Computed values

Task: estimate the PBE result for Ga2NSb in R3m, rhombohedral.
Answer: ρ 5.748 g/cm^3, avg. NN distance rNN 2.174 Å, unit cell dimension a 3.712 Å, c-axis lattice parameter 19.99 Å and Sb-site bond length averaged over the 4 nearest neighbours 2.646 Å

Q: What does PET-OMat-S (machine-learned potential) give for Zn2SeTe in P-4m2?
A: The formation energy per atom is -0.57 eV atom⁻¹.

Task: estimate the PBE result for TiSi2O6 in C222, orthorhombic (at a pressure of 3 GPa).
Answer: theoretical direct gap Eg,dir 4.449 eV

Q: What does SCAN give for NbSiC2 in Ima2, orthorhombic (remark: doubtful: it includes the strain energy of another functional's geometry)?
A: The ΔE vs. R3m order is 47.76 meV atom⁻¹.

Q: What does Stillinger-Weber (force field) give for zinc-blende ZnS in F-43m, cubic (+1% (001) biaxial strain)?
A: The ΔE vs. the undeformed cell is 1.011 meV atom⁻¹ and the average in-plane stress (σxx + σyy)/2 (tensile > 0) is 0.811 GPa.

Q: What does PBE+D3 give for MgAlCH in P4/mmm, tetragonal?
A: The lowest q = 0 optical phonon frequency ν_opt (minus sign if imaginary) is 185.5 1/cm.

Q: What does rev-vdW-DF2 give for MoSeTe in P3m1, trigonal (remark: doubtful)?
A: The electronic density of states near the Fermi level (within about 0.2 eV) is 0.308 states/eV per atom.

Task: estimate the PBEsol result for MgCdSn2O6 in Pmn21 (+1.5% biaxial strain in the (001) plane).
Answer: unit cell dimension a 7.948 Å, lattice parameter b 5.608 Å, c-axis lattice parameter 5.302 Å, ρ 6.607 g/cm^3, avg. NN distance rNN 2.091 Å and minimum first-shell distance around O 2.053 Å

Q: What does r2SCAN+D3(BJ) give for ZnSn3O4 in Pmm2, orthorhombic (at a pressure of 4.5 GPa)?
A: The volume per atom is 15.3 Å³/atom.

In experiments on CdZn4S5 (alloy, F-43m), the band gap is 3.25 eV (film, 190 nm, optical absorption).
Task: estimate the PBEsol result for CdZn4S5 in P3m1, trigonal (-2% (0001) biaxial strain).
Answer: theoretical energy band gap 1.29 eV

Task: estimate the revTPSS result for Co2HgCd in Fm-3m, cubic (remark: not the ground state; doubtful: it includes the strain energy of another functional's geometry).
Answer: formation energy per atom 0.46 eV atom⁻¹

Q: What does PBE+D3 give for CeC (cerium monocarbide) in Fm-3m, cubic?
A: The electronic density of states near the Fermi level (within about 0.2 eV) is 0.820 states/eV per atom and the average Fermi velocity is 2.835 10⁵ m/s.

Q: What does PBE give for Li4NbO4 in I4/m, tetragonal (under uniaxial strain of +1% in the [100] direction)?
A: The c-axis lattice parameter is 3.288 Å, the ρ is 3.126 g/cm^3, the avg. NN distance rNN is 1.947 Å, the minimum first-shell distance around O is 1.943 Å, the maximum first-shell O–neighbour separation r_max is 2.081 Å and the mean transverse strain ε_trans is -0.322 %.

Task: estimate the SCAN result for LaLuO3 (lanthanum lutetium oxide) in P3m1, trigonal (-2.4% (0001) biaxial strain).
Answer: ΔE vs. the undeformed cell 15.14 meV atom⁻¹ and average in-plane stress (σxx + σyy)/2 (tensile > 0) -7.416 GPa

When unstrained Mg2SiO4 (forsterite, Pnma) is measured, the band gap is 8.7 eV (300 K, normal-incidence specular reflectance).
Q: What does PBEsol give for Mg2SiO4 (magnesium orthosilicate) in P-3m1, trigonal (-1.5% (10-10) biaxial strain)?
A: The theoretical direct gap Eg,dir is 4.822 eV.

Task: estimate the PBEsol result for Ag3Pt3Si2 in Pmmm, orthorhombic.
Answer: electronic density of states near the Fermi level (within about 0.2 eV) 0.514 states/eV per atom